[r2SCAN] YbNiC2 [Amm2]: volume = 11.9 Å³/atom
[r2SCAN] AlZrRu2 [Fm-3m]: volume = 15.3 Å³/atom
[r2SCAN+rVV10] InNaSe2 [R-3m]: volume = 23.7 Å³/atom; vs measured: volume 23.79 Å³/atom (diffraction)
[r2SCAN+U] Mn3TlO6 [C2/m]: volume = 13.7 Å³/atom